Calculated properties

We ran DFT (LDA) on a substitutional antimony impurity at the selenium site (site 2 of 3) in Fe₅MnSe₆ (P-3m1) (1 in 18) and found that its unit-cell edge length a is 3.592 angstrom, its unit-cell parameter c is 15.02 angstrom, its average distance from the dopant site to its 6 nearest neighbors is 2.533 angstrom and its per-atom volume change ΔV/V_0 is 2.881 %.
We ran DFT-PBEsol on CGe₅Si₂ (P3m1) and found that its unit-cell edge length a is 3.769 angstrom, its unit-cell parameter c is 12.52 angstrom, its ρ is 4.648 g/cm3, its mean nearest-neighbour distance is 2.262 angstrom and its shortest interatomic distance is 2.022 angstrom.
We ran DFT-PBE on a (110) film of In2TeSe (about 9 Å thick ({100} on the underlying cubic axes)) and found that its unit-cell edge length a is 6.103 angstrom, its b-axis length is 6.157 angstrom, its mean nearest-neighbour distance is 2.920 angstrom and its thickness excluding van der Waals radii is 6.815 angstrom.
We ran DFT-PBE on a substitutional silver impurity at the cadmium site in ordered Mg₀.₂₅Cd₀.₂₅Zn₀.₅O (Pm) (1 in 4) and found that its unit-cell edge length a is 5.442 angstrom, its b-axis length is 3.332 angstrom, its unit-cell parameter c is 5.891 angstrom, its average distance from the dopant site to its 4 nearest neighbors is 2.234 angstrom and its per-atom volume change ΔV/V_0 is -0.411 %.
We ran DFT-r2SCAN on AlGe₄Si₂₇ (P1) and found that its unit-cell edge length a is 8.676 angstrom, its b-axis length is 8.679 angstrom and its unit-cell parameter c is 10.25 angstrom.
When monoclinic ZrO2 (P21/c) is calculated with DFT-PBEsol, the unit-cell edge length a is 5.128 angstrom, the b-axis length is 5.213 angstrom, the unit-cell parameter c is 5.295 angstrom, the ρ is 5.865 g/cm3, the mean nearest-neighbour distance is 2.083 angstrom and the β (conventional cell) is 99.61 deg. Experiment gives it a = 5.145, b = 5.208 Å (monoclinic (baddeleyite), on the paper's own axes) and a density of 5.826 g/cm³ (baddeleyite).
When Nb2SC MAX phase (P63/mmc) is calculated with DFT-PBEsol, the unit-cell edge length a is 3.266 angstrom, the unit-cell parameter c is 11.56 angstrom, the ρ is 7.152 g/cm3, the mean nearest-neighbour distance is 2.289 angstrom and the shortest interatomic distance is 2.189 angstrom. In the lab, it shows a = 3.279, c = 11.49 Å (293 K, powder XRD).
When F substituting for N (next to 3 Ti and 3 Zr) in Zr2Ti2CN3 (R-3m) (1 in 12) is calculated with DFT-r2SCAN, the unit-cell edge length a is 3.158 angstrom, the unit-cell parameter c is 30.92 angstrom, the average distance from the dopant site to its 6 nearest neighbors is 2.388 angstrom and the per-atom volume change ΔV/V_0 is 1.092 %.
When AlCNb₂ (R-3m) is calculated with DFT-PBE, the unit-cell edge length a is 3.127 angstrom and the unit-cell parameter c is 21.13 angstrom.
We ran DFT-PBE on a substitutional scandium impurity at the zirconium site in HfN₃TiZr (P3m1) (1 in 4) and found that its unit-cell edge length a is 3.166 angstrom, its unit-cell parameter c is 7.681 angstrom, its average distance from the dopant site to its 6 nearest neighbors is 2.262 angstrom and its per-atom volume change ΔV/V_0 is -0.566 %.
We ran DFT-PBEsol on a substitutional selenium impurity at the chlorine site (next to 4 Br, 4 Cl and 3 La) in ordered LaCl₁.₅Br₁.₅ (Pm) (16.7% Se) and found that its unit-cell edge length a is 7.531 angstrom, its b-axis length is 4.396 angstrom, its unit-cell parameter c is 7.830 angstrom, its average distance from the dopant site to its 11 nearest neighbors is 3.327 angstrom and its per-atom volume change ΔV/V_0 is 1.858 %.
We ran DFT-PBEsol on barium hafnium sulfide (P3m1) and found that its unit-cell edge length a is 4.433 angstrom, its unit-cell parameter c is 7.176 angstrom, its ρ is 5.602 g/cm3, its mean nearest-neighbour distance is 2.642 angstrom and its shortest interatomic distance is 2.373 angstrom.
When HgZn2S3 (P3m1) is calculated with DFT-r2SCAN, the unit-cell edge length a is 3.908 angstrom and the unit-cell parameter c is 19.59 angstrom.
When ordered Sc₀.₇₅In₀.₂₅N (I4/mmm) is calculated with DFT-PBEsol, the unit-cell edge length a is 4.517 angstrom and the unit-cell parameter c is 9.065 angstrom.
When WMoS4 (Pm) is calculated with PBE+D3(BJ), the unit-cell edge length a is 5.467 angstrom, the b-axis length is 3.156 angstrom and the unit-cell parameter c is 6.289 angstrom.
We ran DFT-PBEsol on CoFeNi (I4mm) and found that its unit-cell edge length a is 2.454 angstrom and its unit-cell parameter c is 10.62 angstrom.
We ran DFT-r2SCAN on a substitutional cadmium dopant in hcp indium (P6₃/mmc) (6.25% Cd) and found that its unit-cell edge length a is 3.362 angstrom, its unit-cell parameter c is 5.430 angstrom, its average distance from the dopant site to its 12 nearest neighbors is 3.310 angstrom and its per-atom volume change ΔV/V_0 is -1.108 %.
We ran DFT (LDA) on In2S3 (R-3c) and found that its unit-cell edge length a is 6.524 angstrom and its unit-cell parameter c is 17.47 angstrom. Experiment gives it a = 6.561, c = 17.57 Å (diffraction).
When Mo₃S₈Sn (P-6m2) is calculated with PBE+D3(BJ), the unit-cell edge length a is 3.258 angstrom and the unit-cell parameter c is 23.94 angstrom.
When a substitutional phosphorus impurity at the selenium site in CsMo₃Se₃ (P6₃/m) (1 in 12) is calculated with DFT-PBEsol, the unit-cell edge length a is 9.483 angstrom, the unit-cell parameter c is 4.469 angstrom, the average distance from the dopant site to its 4 nearest neighbors is 2.517 angstrom and the per-atom volume change ΔV/V_0 is -0.380 %.
We ran DFT-PBE on Zn substituting for Al in Pt3Al (Pm-3m) (1 in 8) and found that its unit-cell edge length a is 3.918 angstrom, its average distance from the dopant site to its 12 nearest neighbors is 2.784 angstrom and its per-atom volume change ΔV/V_0 is 0.073 %.
We ran rev-vdW-DF2 on AsGe₂V (R3m) and found that its unit-cell edge length a is 3.583 angstrom, its unit-cell parameter c is 20.21 angstrom, its ρ is 6.011 g/cm3, its mean nearest-neighbour distance is 2.512 angstrom and its mean interlayer d-spacing is 6.736 angstrom.
We ran DFT-PBEsol on Ge₅Sn (Imm2) (under +1.6% of biaxial strain in the (100) plane ({110} on the underlying cubic axes)) and found that its unit-cell edge length a is 4.083 angstrom, its b-axis length is 12.55 angstrom and its unit-cell parameter c is 5.927 angstrom.
When Nb substituting for W in WMo2 (P-3m1) (under +1.2% of biaxial strain in the (0001) plane ({111} on the underlying cubic axes), 11.1% Nb) is calculated with DFT-PBEsol, the unit-cell edge length a is 4.493 angstrom, the unit-cell parameter c is 2.698 angstrom, the average distance from the dopant site to its 8 nearest neighbors is 2.751 angstrom and the per-atom volume change ΔV/V_0 is 0.200 %.